Calculations on sodium palladium platinum arsenide (Na4PdPtAs4) (space group C2/m, No. 12) with PBEsol yield a DOS within ~0.4 eV of EF of 0.181 states/eV per atom. With PBE, we obtain for a substitutional Ge impurity at the Bi site in half-Heusler MgCuBi (space group F-43m, No. 216) (1 in 8) a DOS within ~0.4 eV of EF of 0.211 states/eV per atom. Calculations on a neutral N monovacancy (next to 4 Hf and 2 Ti) in TiHfCN (space group I-4m2, No. 119) (32-atom cell) with SCAN yield a DOS within ~0.4 eV of EF of 0.292 states/eV per atom. Calculations on Bi substituting for Te in MnTe2 (space group Pa-3) (12.5% Bi) with revPBE yield a DOS within ~0.4 eV of EF of 0.620 states/eV per atom, a spin polarization around the Fermi energy of -13.29 %, a total spin moment ms of the cell of 13.46 Bohr magnetons and a maximum site-projected spin moment of 3.534 Bohr magnetons. Calculations on a substitutional S impurity at the P site in barium iridium phosphide (BaIr2P2) (space group I4/mmm, No. 139) (1 in 10) with r2SCAN yield a DOS within ~0.4 eV of EF of 0.430 states/eV per atom. Calculations on TaW5Nb2C6 (space group Pm) with PBEsol yield a DOS within ~0.4 eV of EF of 0.376 states/eV per atom and an enthalpy of mixing ΔH_mix from the R3m end members Ta3NbC3 and W3NbC3 of 5.622 meV per atom. With PBE, we obtain for a neutral Co antisite on the Ni site in Co-Pt-Ni compound CoPtNi (space group P3m1, No. 156) (27-atom cell) a DOS within ~0.4 eV of EF of 1.171 states/eV per atom, a spin polarization around the Fermi energy of -66.23 %, a total spin moment ms of the cell of 26.02 Bohr magnetons and a maximum site-projected spin moment of 1.935 Bohr magnetons. Calculations on a substitutional Mn impurity at the Fe site (next to 2 Co, 4 Fe and 6 Ni) in Fe-Co-Ni compound Fe2CoNi2 (space group Cm, No. 8) (25% Mn) with PBE (remark: doubtful: the average over energy may be far from the value at the Fermi level itself, and can even change the other way) yield a DOS within ~0.4 eV of EF of 1.141 states/eV per atom. With PBE, we obtain for a substitutional Co impurity at the Pd site in Li-Pd-Ga compound LiPdGa2 (space group Fm-3m, No. 225) (1 in 8) a DOS within ~0.4 eV of EF of 0.269 states/eV per atom. Calculations on a substitutional I impurity at the Se site (site 3 of 3) in ordered TaS0.5Se1.5 (space group P3m1, No. 156) (1 in 12) with r2SCAN (remark: doubtful: the cells may differ in a second way, such as a distortion that only some of them made, so their differences needn't come from the stated change) yield a DOS within ~0.4 eV of EF of 0.474 states/eV per atom. With PBEsol, we obtain for Ga substituting for Co in MnCoB4 (space group Pmm2) (1 in 4) a DOS within ~0.4 eV of EF of 0.383 states/eV per atom. Calculations on a substitutional Hg impurity at the Ga site (next to 4 Ga and 8 Ta) in Ta-Ga compound Ta2Ga3 (space group P4/m, No. 83) (1 in 18) with WC yield a DOS within ~0.4 eV of EF of 0.445 states/eV per atom. Calculations on a substitutional Zr impurity at the Ta site in Ti-Ta-Nb-Al compound TiTa2NbAl12 (space group Pmmm, No. 47) (1 in 4) with vdW-DF2 yield a DOS within ~0.4 eV of EF of 0.282 states/eV per atom. Calculations on Co substituting for Cu in Au3CuNi2Sn2 (space group Amm2) (1 in 4) with r2SCAN yield a DOS within ~0.4 eV of EF of 0.484 states/eV per atom, a spin polarization around the Fermi energy of -6.99 %, a total spin moment ms of the cell of 2.17 Bohr magnetons and a maximum site-projected spin moment of 1.732 Bohr magnetons. With r2SCAN, we obtain for a neutral Sn vacancy in SnGe (space group F-43m) (32-atom cell) a DOS within ~0.4 eV of EF of 0.286 states/eV per atom. Calculations on hcp Zn (space group P63/mmc) with PBE yield a DOS within ~0.4 eV of EF of 0.212 states/eV per atom. Calculations on ordered Sn0.5Si0.5Pb (space group P3m1, No. 156) with LDA yield a DOS within ~0.4 eV of EF of 0.232 states/eV per atom and an enthalpy of mixing ΔH_mix from the P3m1 end members SnSi3 and SnPb3 of 128.9 meV per atom. With PBE, we obtain for a neutral S antisite on the Mo site in niobium molybdenum tin sulfide (NbMo2SnS8) (space group P-6m2, No. 187) (36-atom cell) a DOS within ~0.4 eV of EF of 0.338 states/eV per atom. Calculations on a neutral Se monovacancy (next to 3 Nb) in niobium tungsten selenide (NbWSe4) (space group P-6m2, No. 187) (24-atom cell) with r²SCAN+D3(BJ) yield a DOS within ~0.4 eV of EF of 0.221 states/eV per atom. In experiments on Co (P63/mmc), the ordered moment is 1.71 μB (powder, for Co). Calculations on α-Co (space group P63/mmc, No. 194) with PBEsol yield a DOS within ~0.4 eV of EF of 1.002 states/eV per atom, a spin polarization around the Fermi energy of -45.44 % and a maximum site-projected spin moment of 1.587 Bohr magnetons. With PBEsol, we obtain for a neutral interstitial B atom in rutile-type IrO2 (24-atom cell) a DOS within ~0.4 eV of EF of 0.397 states/eV per atom. With LDA, we obtain for CaCdSn4Cu2O8 (space group I4mm, No. 107) (remark: doubtful) a DOS within ~0.4 eV of EF of 0.237 states/eV per atom. With r2SCAN, we obtain for a neutral S antisite on the Se site (next to 3 Nb) in NbSn2S4Se2 (space group P3m1, No. 156) (36-atom cell) a DOS within ~0.4 eV of EF of 0.234 states/eV per atom. With PBE+D3(BJ), we obtain for Sn2Si6C7Ge (space group P3m1) a DOS within ~0.4 eV of EF of 0.114 states/eV per atom.